formula; symmetry; case; measured; functional; remark; result
Ni2Cu2N; P4/mmm; -; -; PBE; doubtful; "density of states within about 0.2 eV of the Fermi level 0.618 states/eV per atom; spin polarisation near the Fermi level -38.63 %"
VWGe2Si2; No. 38; -; -; PET-OMat-S (machine-learned potential); -; lowest optical phonon at the zone centre (negative if imaginary) 137.1 cm⁻¹
HfSn3O8; C222; -1.5% biaxial strain in the (001) plane; -; PBEsol; -; volume 13.7 Å³ per atom
Ta6NbC7; No. 71; -; -; r2SCAN; -; longest distance from C to its first shell of neighbours 2.248 Å
AgNa2N; P4/mmm; -; -; PET-OMat-S (machine-learned potential); -; volume 24.1 Å³ per atom
GdAgS2; No. 160; -; -; LDA; -; largest spin moment on one atom 6.893 μB
Pb2SeTe; No. 166; -; PbSe0.5Te0.5 (alloy, Fm-3m): band gap 0.3 eV (300 K, optical gap); PBE; -; computed band gap 0.48 eV
B2PN; No. 115; (001) in-plane biaxial strain of -2.4%; -; PBEsol; without LO-TO splitting; top optical phonon 937 cm⁻¹
Mg2SnS3; No. 164; -; -; PET-OMat-S (machine-learned potential); -; volume 20.3 Å³ per atom
Fe2CoPd; No. 123; -; -; r2SCAN; -; net moment 2.03 μB per atom
ScGaSb2; No. 156; -; -; GW (G0W0 from PBE); -; computed band gap 1.05 eV
Pd3Bi2AlI2; I-4m2; at 1.5 GPa; -; PBE+D3(BJ); -; "lattice constant a 3.719 Å; lattice constant c 27.52 Å; density 8.881 g/cm³; mean distance to the nearest neighbour 2.817 Å; shortest distance from I to its first shell of neighbours 3.097 Å; longest distance from I to its first shell of neighbours 3.097 Å"
Lu2CoZrO6; No. 225; keeping the La2CoZrO6 lattice; -; PBE; -; net moment 0.30 μB per atom
PtNi3Cu2Al4; P3m1; -; -; PBE; -; density of states within about 0.2 eV of the Fermi level 0.517 states/eV per atom
Y5InN6; C2/m; -; -; PBEsol; -; mean distance from the Y site to its 6 nearest neighbours 2.409 Å
ruthenium aluminide; No. 198; -; -; PBE; -; density of states within about 0.2 eV of the Fermi level 0.740 states/eV per atom
GeSiO4; P21; -; -; PBE; -; hole mass (harmonic mean over directions) 2.713 m_e
Hf4ZrC4O; No. 160; -; -; MACE-MPA-0 (machine-learned potential); -; "shear modulus (Hill average) 159.1 GPa; Young's modulus (Hill average) 395.4 GPa; elastic constant C11 495.1 GPa; elastic constant C12 153.0 GPa; elastic constant C13 143.0 GPa; elastic constant C33 439.1 GPa"
Si4Ge3Sn; No. 6; (001) in-plane biaxial strain of -2%; -; HSE06; -; computed band gap 0.17 eV
HfCrN; No. 65; -; -; PBE; -; longest distance from Hf to its first shell of neighbours 2.224 Å
SnSSe; -; nanosheet, keeping the TiSSe lattice; -; HSE06; -; computed smallest direct gap 2.024 eV
SnSi6C7; No. 160; +3% equibiaxial strain in (0001), other strain components zero; -; PET-OMat-S (machine-learned potential); -; "energy relative to the unstrained cell 28.91 meV/atom; mean in-plane stress, positive in tension 12.82 GPa"
Ni4MgSi; No. 187; -; -; PBE; -; volume 11.7 Å³ per atom
lanthanum trihydride; No. 225; +1% [110] uniaxial strain; unstrained LaH3 (cubic, Fm-3m): density 5.36 g/cm³ (298 K); PBE; -; "density 5.441 g/cm³; mean distance to the nearest neighbour 2.411 Å; shortest distance from La to its first shell of neighbours 2.412 Å; longest distance from La to its first shell of neighbours 2.417 Å; mean transverse strain -0.370 %"
Zr2VWSe8; -; nanosheet; -; r2SCAN; not the ground state; "density of states within about 0.2 eV of the Fermi level 0.461 states/eV per atom; spin polarisation near the Fermi level 40.92 %"
RbLiTa2O6; R32; -; -; vdW-DF-cx; doubtful: it includes the strain energy of another functional's geometry; energy of formation -2.72 eV per atom
Cd2SSe; P3m1; P3m1 order with 50% unlike pairs; -; PET-MAD-S 1.6 (machine-learned potential); -; volume 27.0 Å³ per atom
SnSiO4; No. 4; (010) in-plane biaxial strain of +1%; -; PBEsol; -; "lattice constant a 5.384 Å; lattice constant b 4.227 Å; lattice constant c 7.886 Å; density 3.901 g/cm³; mean distance to the nearest neighbour 1.746 Å; shortest distance from Sn to its first shell of neighbours 1.937 Å"
rhombohedral BiAlO3; No. 161; -; -; r2SCAN; doubtful: it includes the strain energy of another functional's geometry; energy of formation -2.31 eV per atom
GeHfO4; No. 65; -; -; PBE; -; "hole mass (harmonic mean over directions) 1.756 m_e; shear modulus (Hill average) 110.2 GPa; Young's modulus (Hill average) 281.0 GPa; Poisson's ratio (Hill average) 0.274; longitudinal speed of sound in a polycrystal 6.767 km/s"
Au2In3Sb; No. 160; -; -; PET-OMat-S (machine-learned potential); -; elastic constant C44 8.18 GPa
Ge4SSe2Te; No. 6; (001) in-plane biaxial strain of +2%; -; LDA; -; computed band gap 0.69 eV